According to PET-OMat-S (machine-learned potential), tetragonal RhCo<sub>3</sub>Ni<sub>4</sub>Al<sub>8</sub> in P4/mmm has an arithmetic mean of the Voigt and Reuss shear moduli of 70.30 GPa, an E<sub>Hill</sub> of 184.7 GPa, an elastic constant C<sub>11</sub> of 214.3 GPa, an elastic constant C<sub>12</sub> of 131.3 GPa, an elastic constant C<sub>13</sub> of 149.9 GPa and an elastic constant C<sub>33</sub> of 196.4 GPa.
Measurements on CdTe (F-43m) find a shear modulus of 14.2 GPa and a Young's modulus of 37.3 GPa. At the BLYP level, wurtzite CdTe shows an arithmetic mean of the Voigt and Reuss shear moduli of 12.38 GPa, an E<sub>Hill</sub> of 32.88 GPa, an elastic constant C<sub>11</sub> of 48.31 GPa, an elastic constant C<sub>12</sub> of 25.45 GPa and an elastic constant C<sub>13</sub> of 19.93 GPa.
When SiC (phase not stated) is measured, the shear modulus is 179 GPa (298 K) and the Young's modulus is 440 GPa (298 K). According to PET-MAD-S 1.6 (machine-learned potential), rock-salt SiC in Fm-3m has an arithmetic mean of the Voigt and Reuss shear moduli of 251.6 GPa, an E<sub>Hill</sub> of 566.5 GPa, an elastic constant C<sub>11</sub> of 444.0 GPa, an elastic constant C<sub>12</sub> of 156.5 GPa and an elastic constant C<sub>44</sub> of 365.9 GPa.
According to PET-OMAD-S (machine-learned potential), rhombohedral ordered Si<sub>0.5</sub>Ge<sub>0.5</sub> in R-3m has an arithmetic mean of the Voigt and Reuss shear moduli of 44.63 GPa, an E<sub>Hill</sub> of 112.0 GPa, an elastic constant C<sub>11</sub> of 143.7 GPa, an elastic constant C<sub>12</sub> of 46.82 GPa, an elastic constant C<sub>13</sub> of 38.72 GPa and an elastic constant C<sub>33</sub> of 150.3 GPa.
At the PET-OMat-S (machine-learned potential) level, cubic IrAl in Pm-3m (on the lattice of NiAl) shows an arithmetic mean of the Voigt and Reuss shear moduli of 180.5 GPa, an E<sub>Hill</sub> of 472.2 GPa, an elastic constant C<sub>11</sub> of 595.7 GPa, an elastic constant C<sub>12</sub> of 316.7 GPa and an elastic constant C<sub>44</sub> of 214.5 GPa.
According to RPBE, Ag2TaNbO6 in R3 has an arithmetic mean of the Voigt and Reuss shear moduli of 32.46 GPa, an E<sub>Hill</sub> of 89.31 GPa, an elastic constant C<sub>11</sub> of 182.8 GPa, an elastic constant C<sub>12</sub> of 91.37 GPa and an elastic constant C<sub>13</sub> of 82.71 GPa.
As measured, Ir (Fm-3m) has a shear modulus of 214 GPa, a Young's modulus of 524 GPa (bulk value), a C11 of 580 GPa (single crystal, 300 K), a C12 of 242 GPa (single crystal, 300 K), a C44 of 256 GPa (fcc, 298 K) and a Poisson's ratio of 0.26 (fcc, 293 K). At the SevenNet-0 (machine-learned potential) level, fcc Ir in Fm-3m shows an arithmetic mean of the Voigt and Reuss shear moduli of 64.70 GPa, an E<sub>Hill</sub> of 181.7 GPa, an elastic constant C<sub>11</sub> of 372.4 GPa, an elastic constant C<sub>12</sub> of 289.0 GPa, an elastic constant C<sub>44</sub> of 86.84 GPa and a Poisson's ratio ν<sub>H</sub> in the Hill approximation of 0.404.
At the EAM (force field) level, hexagonal NiAg in P6<sub>3</sub>/mmc shows an arithmetic mean of the Voigt and Reuss shear moduli of 33.45 GPa, an E<sub>Hill</sub> of 91.89 GPa, an elastic constant C<sub>11</sub> of 177.6 GPa, an elastic constant C<sub>12</sub> of 112.1 GPa, an elastic constant C<sub>13</sub> of 85.96 GPa and an elastic constant C<sub>33</sub> of 170.9 GPa.
According to SevenNet-l3i5 (machine-learned potential), rhombohedral ordered Sc<sub>0.2</sub>Ga<sub>0.4</sub>Al<sub>0.4</sub>N in R3m has an arithmetic mean of the Voigt and Reuss shear moduli of 66.61 GPa, an E<sub>Hill</sub> of 177.1 GPa, an elastic constant C<sub>11</sub> of 310.5 GPa, an elastic constant C<sub>12</sub> of 118.4 GPa, an elastic constant C<sub>13</sub> of 86.93 GPa and an elastic constant C<sub>33</sub> of 349.3 GPa.
At the PET-MAD-S 1.6 (machine-learned potential) level, orthorhombic ordered Ta<sub>0.75</sub>Nb<sub>0.25</sub>C in Pmmm shows an arithmetic mean of the Voigt and Reuss shear moduli of 135.5 GPa and an E<sub>Hill</sub> of 343.6 GPa.
According to PBE, 2H-AgGaO<sub>2</sub> in P6<sub>3</sub>/mmc has an arithmetic mean of the Voigt and Reuss shear moduli of 45.76 GPa, an E<sub>Hill</sub> of 123.4 GPa, an elastic constant C<sub>11</sub> of 216.8 GPa, an elastic constant C<sub>12</sub> of 80.68 GPa and an elastic constant C<sub>13</sub> of 68.10 GPa.
According to PET-MAD-S 1.6 (machine-learned potential), trigonal Au<sub>3</sub>InGe<sub>4</sub> in P-3m1 has an arithmetic mean of the Voigt and Reuss shear moduli of 11.96 GPa, an E<sub>Hill</sub> of 33.84 GPa, an elastic constant C<sub>11</sub> of 85.79 GPa, an elastic constant C<sub>12</sub> of 55.67 GPa, an elastic constant C<sub>13</sub> of 55.25 GPa and an elastic constant C<sub>33</sub> of 94.08 GPa.
At the EAM (force field) level, monoclinic PtAgCu<sub>2</sub> in P2 shows an arithmetic mean of the Voigt and Reuss shear moduli of 44.89 GPa, an E<sub>Hill</sub> of 121.0 GPa, a Poisson's ratio ν<sub>H</sub> in the Hill approximation of 0.348, a longitudinal wave speed c<sub>L</sub> in a polycrystal of 3.834 km s⁻¹, a transverse sound velocity v<sub>t</sub> of the polycrystalline aggregate of 1.852 km s⁻¹ and an elastic-constant Debye temperature T<sub>D</sub> of 259.4 K.
According to PET-OMat-S (machine-learned potential), θ-Ga<sub>2</sub>Cu has an arithmetic mean of the Voigt and Reuss shear moduli of 18.39 GPa, an E<sub>Hill</sub> of 50.85 GPa, an elastic constant C<sub>11</sub> of 107.6 GPa, an elastic constant C<sub>12</sub> of 35.20 GPa, an elastic constant C<sub>13</sub> of 68.67 GPa and an elastic constant C<sub>33</sub> of 98.92 GPa.
At the PET-OMat-S (machine-learned potential) level, monoclinic Fe<sub>3</sub>CoMn<sub>3</sub> in Cm shows an arithmetic mean of the Voigt and Reuss shear moduli of 87.52 GPa, an E<sub>Hill</sub> of 202.9 GPa, a Poisson's ratio ν<sub>H</sub> in the Hill approximation of 0.159, a longitudinal wave speed c<sub>L</sub> in a polycrystal of 5.079 km s⁻¹, a transverse sound velocity v<sub>t</sub> of the polycrystalline aggregate of 3.233 km s⁻¹ and an elastic-constant Debye temperature T<sub>D</sub> of 474.6 K.
At the PET-MAD-S 1.6 (machine-learned potential) level, trigonal CGeSi<sub>4</sub> in P3m1 shows an arithmetic mean of the Voigt and Reuss shear moduli of 62.31 GPa, an E<sub>Hill</sub> of 155.9 GPa, an elastic constant C<sub>11</sub> of 173.9 GPa, an elastic constant C<sub>12</sub> of 55.55 GPa, an elastic constant C<sub>13</sub> of 60.57 GPa and an elastic constant C<sub>33</sub> of 255.0 GPa.
In the lab, Fe (Im-3m) shows a shear modulus of 81.6 GPa (293 K, soft). In the lab, Fe (α, Im-3m) shows a Young's modulus of 200 GPa. In the lab, Fe (α, bcc, Im-3m) shows a Poisson's ratio of 0.29. At the PET-OMat-S (machine-learned potential) level, cubic Fe in Fm-3m shows an arithmetic mean of the Voigt and Reuss shear moduli of 99.89 GPa, an E<sub>Hill</sub> of 229.3 GPa, an elastic constant C<sub>11</sub> of 168.5 GPa, an elastic constant C<sub>12</sub> of 78.55 GPa, an elastic constant C<sub>44</sub> of 169.1 GPa and a Poisson's ratio ν<sub>H</sub> in the Hill approximation of 0.148.
According to PET-OMat-S (machine-learned potential), rhombohedral ordered AgCl<sub>0.5</sub>I<sub>0.5</sub> in R-3m has an arithmetic mean of the Voigt and Reuss shear moduli of 7.80 GPa, an E<sub>Hill</sub> of 21.90 GPa, an elastic constant C<sub>11</sub> of 53.27 GPa, an elastic constant C<sub>12</sub> of 36.20 GPa, an elastic constant C<sub>13</sub> of 30.37 GPa and an elastic constant C<sub>33</sub> of 47.32 GPa.
At the PBE level, YScInN3 in P3m1 shows an arithmetic mean of the Voigt and Reuss shear moduli of 95.92 GPa, an E<sub>Hill</sub> of 242.2 GPa, an elastic constant C<sub>11</sub> of 328.2 GPa, an elastic constant C<sub>12</sub> of 102.7 GPa and an elastic constant C<sub>13</sub> of 85.07 GPa.
According to MACE-MPA-0+D3(BJ) (machine-learned potential), monoclinic ordered Hf<sub>1.5</sub>Zr<sub>1.5</sub>SiO<sub>8</sub> in C2 has an arithmetic mean of the Voigt and Reuss shear moduli of 38.22 GPa, an E<sub>Hill</sub> of 108.4 GPa, a Poisson's ratio ν<sub>H</sub> in the Hill approximation of 0.417, a longitudinal wave speed c<sub>L</sub> in a polycrystal of 6.121 km s⁻¹, a transverse sound velocity v<sub>t</sub> of the polycrystalline aggregate of 2.303 km s⁻¹ and an elastic-constant Debye temperature T<sub>D</sub> of 352.4 K.
As measured, CaMnO3 (Pnma) at ambient pressure has a Debye temperature of 648 K (calorimetric, from fit to heat capacity near 200 K). At the PET-OMat-S (machine-learned potential) level, CaMnO3 in Pm-3m (at 2.5 GPa) shows an arithmetic mean of the Voigt and Reuss shear moduli of 99.60 GPa, an E<sub>Hill</sub> of 245.0 GPa, a Poisson's ratio ν<sub>H</sub> in the Hill approximation of 0.230, a longitudinal wave speed c<sub>L</sub> in a polycrystal of 8.021 km s⁻¹, a transverse sound velocity v<sub>t</sub> of the polycrystalline aggregate of 4.751 km s⁻¹ and an elastic-constant Debye temperature T<sub>D</sub> of 709.6 K.
According to PET-MAD-S 1.6 (machine-learned potential), Y3Sc4N7 in R-3m (R-3m order with 43% unlike pairs) has an arithmetic mean of the Voigt and Reuss shear moduli of 137.7 GPa, an E<sub>Hill</sub> of 323.6 GPa, a total energy with respect to the R3m-ordered phase of -0.833 meV per atom, a Poisson's ratio ν<sub>H</sub> in the Hill approximation of 0.175, a longitudinal wave speed c<sub>L</sub> in a polycrystal of 8.304 km s⁻¹ and a transverse sound velocity v<sub>t</sub> of the polycrystalline aggregate of 5.211 km s⁻¹.
At the MACE-MPA-0 (machine-learned potential) level, NdYAu2Bi4 in P4mm shows an arithmetic mean of the Voigt and Reuss shear moduli of 17.90 GPa, an E<sub>Hill</sub> of 48.58 GPa, an elastic constant C<sub>11</sub> of 73.92 GPa, an elastic constant C<sub>12</sub> of 36.87 GPa, an elastic constant C<sub>13</sub> of 51.61 GPa and an elastic constant C<sub>33</sub> of 96.05 GPa.
Experiment gives SnSe (Pnma) a transverse speed of sound of 1250 m/s (ultrasonic pulse echo) and a Debye temperature of 189 K (polycrystal, calorimetric, T^3 term of the low-temperature heat capacity). Experiment gives SnSe (α, Pnma) a shear modulus of 16 GPa, a Young's modulus of 39 GPa, a Poisson's ratio of 0.22 and a longitudinal speed of sound of 2.717 km/s. According to r2SCAN+rVV10, rock-salt SnSe in Fm-3m has an arithmetic mean of the Voigt and Reuss shear moduli of 32.81 GPa, an E<sub>Hill</sub> of 83.31 GPa, a Poisson's ratio ν<sub>H</sub> in the Hill approximation of 0.270, a longitudinal wave speed c<sub>L</sub> in a polycrystal of 4.114 km s⁻¹, a transverse sound velocity v<sub>t</sub> of the polycrystalline aggregate of 2.311 km s⁻¹ and an elastic-constant Debye temperature T<sub>D</sub> of 256.1 K.